Calculated properties

Formula & Symmetry & Case & Method & Remark & Result & measured \\
\hline
SrGd2O4 & Pnma & - & PBEsol ΔSCF, scaled to measurement & - & estimated lowest 4f→5d absorption energy of Ce³⁺ 2.63 eV & - \\
Fe17O18 & P-1 & - & r2SCAN+U & - & bulk modulus B$_{0}$ 166 GPa & - \\
Rb$_{2}$SiS$_{3}$ & C2/m, no. 12 & neutral Vac$_\text{Si}$, Si-rich chemical potentials & r2SCAN+rVV10 & - & E$_{f}$ 3.8 eV & - \\
Co$_{3}$Mn$_{2}$Si & Cmmm, no. 65 & - & r2SCAN & - & E$_{form}$ -0.3 eV/atom & - \\
NaOCN & R3m & - & r2SCAN & - & ρ 1.95 g/cm3; energy relative to competing phases 79 meV atom⁻¹; atomization energy per atom 5.12 eV/atom & density = 1.937 g/cm³ (F5_1 type) \\
Y$_{4}$Sb$_{3}$Se & Cmmm, no. 65 & - & r2SCAN+rVV10 & - & elongation of the equilibrium crystal habit 1.06; flatness of the equilibrium crystal shape 1; average surface energy γ$_{avg}$ of the Wulff particle 0.712 J/m^2; formation energy E$_{f}$ of 5 nm NPs -1.391 eV/atom; equilibrium morphology sphericity 0.81 & - \\
DyS2 & P4/nmm & (111) surface & r2SCAN & - & E$_{ad}$ (intact H$_{2}$, r2SCAN) -0.17 eV & - \\
Pt$_{15}$RuSi$_{8}$ & F-43m, no. 216 & - & PBEsol & - & bulk modulus B$_{0}$ 236 GPa & - \\
AlSrSiN$_{3}$ & P2$_{1}$, no. 4 & - & r2SCAN & - & E$_{form}$ -1.5 eV/atom & - \\
RhZr$_{2}$ & I4/mmm, no. 139 & - & r2SCAN & - & net magnetization 0.0 Bohr magnetons per atom & - \\
InCo$_{15}$Mg$_{16}$Ge$_{16}$ & I-42m, no. 121 & - & r2SCAN & the magnetic order is undecided & net magnetization 0.0 Bohr magnetons per atom & - \\
DyPdCd2 & Cmcm & (112) surface & r2SCAN & - & work function Φ 3.9 eV & - \\
AlGaSrS$_{4}$ & P4/nbm, no. 125 & - & r2SCAN+U, at the ground state's structure & - & estimated depth of the Ce³⁺ 5d level below the conduction band edge 0.68 eV & - \\
SrAu2In2 & Pnma & - & r2SCAN & - & computed band gap 0.0 eV & - \\
Mn$_{5}$O$_{8}$(100) surface & C2/m, no. 12 & - & r2SCAN+U & - & H$_{2}$O adsorption energy at a metal or metalloid cation site -0.96 eV; NH$_{3}$ adsorption energy at a metal or metalloid cation site -1.10 eV; cation-site adsorption energy of H$_{2}$O relative to that of NH$_{3}$ 0.13 eV & - \\
Pb$_{3}$CaTe$_{4}$ & Cmmm, no. 65 & - & r2SCAN+rVV10 & - & E$_{form}$ -0.8 eV/atom & - \\
Ga4As2O9 & Pbam & - & r2SCAN & - & G 59 GPa; tensile modulus 150 GPa & - \\
PdTcHf$_{2}$ & Fm-3m, no. 225 & - & r2SCAN & - & G 67 GPa; tensile modulus 180 GPa & - \\
MoSiB(150) surface & Cmcm, no. 63 & - & BEEF-vdW, on RPBE's structures & - & H adsorption energy (BEEF-vdW) -0.12 eV; ΔE_CO* (BEEF-vdW) -1.20 eV; BEEF-vdW adsorption energy difference E$_{ads}$(H) − E$_{ads}$(CO) 1.08 eV & - \\
LaRh6AlGe3 & P-6m2 & - & r2SCAN & - & root mean square Fermi velocity 3.75 10⁵ m/s; ω$_{p}$,a 2.84 eV; ω$_{p}$,b 2.84 eV; c-axis plasma frequency 3.42 eV & - \\
FeNiS$_{4}$ & P2$_{1}$/c, no. 14 & - & r2SCAN & - & net magnetization 0.0 Bohr magnetons per atom & - \\
AlHf$_{3}$C$_{2}$ MAX phase & P6$_{3}$/mmc, no. 194 & F$_\text{i}$ & r2SCAN & - & binding energy E$_{b}$ of one inserted F atom 3.79 eV; relaxation volume Ω$_{rel}$ of an interstitial fluorine atom 2.6 Å3; net cell magnetic moment change ΔM for one added F atom 0.00 μ_B & - \\
Ga$_{2}$MgGeN$_{4}$ & Pmn2$_{1}$, no. 31 & - & r2SCAN+rVV10 & - & atomic volume 12 A^3/atom & - \\
MoSBr & F-43m & (111) surface & r2SCAN & may be polar & surface energy σ 0.7 J/m^2 & - \\
WPt2 & Immm & (110) surface & RPBE & - & surface energy σ 1.8 J/m^2 & - \\
NiAsS & P213 & (100) surface & r2SCAN & - & E$_{ad}$ (intact NH$_{3}$, r2SCAN) -0.66 eV & - \\
1T'-TaTe$_{2}$ & - & - & r2SCAN+rVV10 & - & atomic volume 27 A^3/atom & volume = 26.32 Å³/atom (diffraction) \\
Sn$_{3}$Pd$_{12}$Ta & P4/mmm, no. 123 & - & r2SCAN & - & atomic volume 16 A^3/atom & - \\
Co$_{6}$Fe & C2/m, no. 12 & - & r2SCAN & - & G 108 GPa; tensile modulus 276 GPa & - \\
AlCdSbSe(11-20) surface & R3m, no. 160 & - & HSE06, as a correction to r2SCAN+rVV10 & - & IP (HSE06) 5.35 eV; depth of the HSE06 conduction band edge below the vacuum level at the most stable surface 4.00 eV & - \\
YCl & R-3m, no. 166 & - & r2SCAN+rVV10 & - & atomic volume 28 A^3/atom & - \\
TcFe4Al & P-1 & - & r2SCAN & - & E$_{form}$ -0.1 eV/atom & - \\